Computed values

HoRbO<sub>2</sub> (R-3m, #166) was studied in HSE06 hybrid DFT (remark: 4f levels left out), where its theoretical least direct gap equals 5.30 eV and its theoretical band gap with spin-orbit coupling equals 5.05 eV.

Within HSE06 hybrid DFT, TlTaF8 (P-1) is found to have a theoretical least direct gap of 4.37 eV and a theoretical band gap with spin-orbit coupling of 4.33 eV.

Within HSE06 hybrid DFT, ZrZn<sub>2</sub>Cs<sub>2</sub>Se<sub>4</sub>S (C2/m, #12) is found to have a theoretical least direct gap of 1.42 eV and a theoretical band gap with spin-orbit coupling of 1.41 eV.

Within HSE06 hybrid DFT, MgBe<sub>2</sub>P<sub>2</sub>O<sub>8</sub> (P2<sub>1</sub>/c, #14) is found to have a theoretical least direct gap of 7.61 eV.

MgAs2N4 (R-3) was studied in HSE06 hybrid DFT, where its theoretical least direct gap equals 4.09 eV and its theoretical band gap with spin-orbit coupling equals 3.94 eV.

Within HSE06 hybrid DFT, MnGeO<sub>4</sub> (Cmmm, #65) is found to have a theoretical least direct gap of 2.19 eV.

Within HSE06 hybrid DFT, BaGeSi<sub>5</sub>N<sub>8</sub> (Cm, #8) is found to have a theoretical least direct gap of 4.91 eV, a theoretical band gap with spin-orbit coupling of 4.64 eV, a density of 4.18 g/cm³ and an energy above competing phases of 17 meV/atom.

AlGaY<sub>2</sub>O<sub>6</sub> (P2<sub>1</sub>/c, #14) was studied in r2SCAN meta-GGA, where its theoretical least direct gap equals 5.91 eV.

Within HSE06 hybrid DFT, RhGa<sub>3</sub>O<sub>6</sub> (P2<sub>1</sub>/m, #11) is found to have a theoretical least direct gap of 3.31 eV.

WNbMgO<sub>6</sub> (P2<sub>1</sub>2<sub>1</sub>2, #18) was studied in r²SCAN+U, where its theoretical least direct gap equals 1.83 eV and its theoretical band gap with spin-orbit coupling equals 1.70 eV.

As measured, AlGaCu2Te4 (alloy, I-42d) has a band gap of 1.42 eV (nanostructure). AlGaCu<sub>2</sub>Te<sub>4</sub> (I-4, #82) was studied in HSE06 hybrid DFT, where its theoretical least direct gap equals 1.71 eV.

Within r²SCAN+rVV10, KSiB5 (P4mm) is found to have a theoretical least direct gap of 0.31 eV.

NaRb<sub>2</sub>AsCl<sub>6</sub> (Fm-3m, #225) was studied in HSE06 hybrid DFT, where its theoretical least direct gap equals 4.16 eV.

Within HSE06 hybrid DFT, beta-Ca2SiO4 (P21/c) is found to have a theoretical least direct gap of 6.64 eV.

Within HSE06 hybrid DFT, GaBe<sub>2</sub>Si<sub>2</sub>N<sub>5</sub> (P2<sub>1</sub>, #4) is found to have a theoretical least direct gap of 5.93 eV.

Within HSE06 hybrid DFT, SnHf<sub>3</sub>O<sub>8</sub> (C2/c, #15) is found to have a theoretical least direct gap of 5.90 eV and a theoretical band gap with spin-orbit coupling of 5.81 eV.

Within HSE06 hybrid DFT, In<sub>2</sub>C<sub>3</sub>N<sub>6</sub> (P6<sub>3</sub>22, #182) is found to have a theoretical least direct gap of 3.27 eV and a theoretical band gap with spin-orbit coupling of 3.26 eV.

TaAgF<sub>8</sub> (Pbcn, #60) was studied in HSE06 hybrid DFT, where its theoretical least direct gap equals 2.87 eV and its theoretical band gap with spin-orbit coupling equals 2.88 eV.

Experiment gives CdS (wurtzite, P63mc) a band gap of 2.42 eV (at Γ). Within r2SCAN meta-GGA, CdS (P63/mmc) is found to have a theoretical least direct gap of 1.74 eV.

SnAu<sub>2</sub>SrSe<sub>4</sub> (C222<sub>1</sub>, #20) was studied in HSE06 hybrid DFT, where its theoretical least direct gap equals 1.38 eV and its theoretical band gap with spin-orbit coupling equals 1.23 eV.

V<sub>2</sub>CuO<sub>6</sub> (I-42d, #122) was studied in HSE06 hybrid DFT, where its theoretical least direct gap equals 3.63 eV, its density equals 3.33 g/cm³ and its energy above competing phases equals 26 meV/atom.

BiInF8 (P-1) was studied in HSE06+D3, where its theoretical least direct gap equals 3.81 eV, its theoretical band gap with spin-orbit coupling equals 3.73 eV, its density equals 4.97 g/cm³ and its energy above competing phases equals 20 meV/atom.

double perovskite TaAlCa<sub>2</sub>O<sub>6</sub> was studied in HSE06 hybrid DFT, where its theoretical least direct gap equals 5.96 eV.

AgCr2F7 (P-1) was studied in HSE06 hybrid DFT, where its theoretical least direct gap equals 3.20 eV.

Cu6HfWTe4Se4 (F-43m) was studied in HSE06 hybrid DFT, where its theoretical least direct gap equals 1.63 eV and its theoretical band gap with spin-orbit coupling equals 1.22 eV.

Within HSE06 hybrid DFT, GaZn<sub>2</sub>PN<sub>4</sub> (I-4, #82) is found to have a theoretical least direct gap of 4.46 eV and a theoretical band gap with spin-orbit coupling of 3.93 eV.

Within HSE06 hybrid DFT, SbTe2F6 (P-1) is found to have a theoretical least direct gap of 1.54 eV and a theoretical band gap with spin-orbit coupling of 1.26 eV.

Within HSE06 hybrid DFT, V<sub>2</sub>Cr<sub>2</sub>Al<sub>2</sub>O<sub>9</sub> (P-3c1, #165) is found to have a theoretical least direct gap of 3.12 eV, a density of 4.76 g/cm³ and an energy above competing phases of 28 meV/atom.

Within HSE06 hybrid DFT, AuAlF8 (P-1) is found to have a theoretical least direct gap of 3.65 eV.

In experiments on Cu2GeSe3 (Imm2), the band gap is 0.8 eV and the band gap is 0.78 eV (direct). Within HSE06 hybrid DFT, orthorhombic Cu<sub>2</sub>GeSe<sub>3</sub> is found to have a theoretical least direct gap of 0.09 eV and a theoretical band gap with spin-orbit coupling of 0.07 eV.

Within HSE06 hybrid DFT, HfAg<sub>2</sub>TeO<sub>6</sub> (P-31c, #163) is found to have a theoretical least direct gap of 2.79 eV.

AgSO4 (P21/m) was studied in HSE06 hybrid DFT, where its theoretical least direct gap equals 1.98 eV.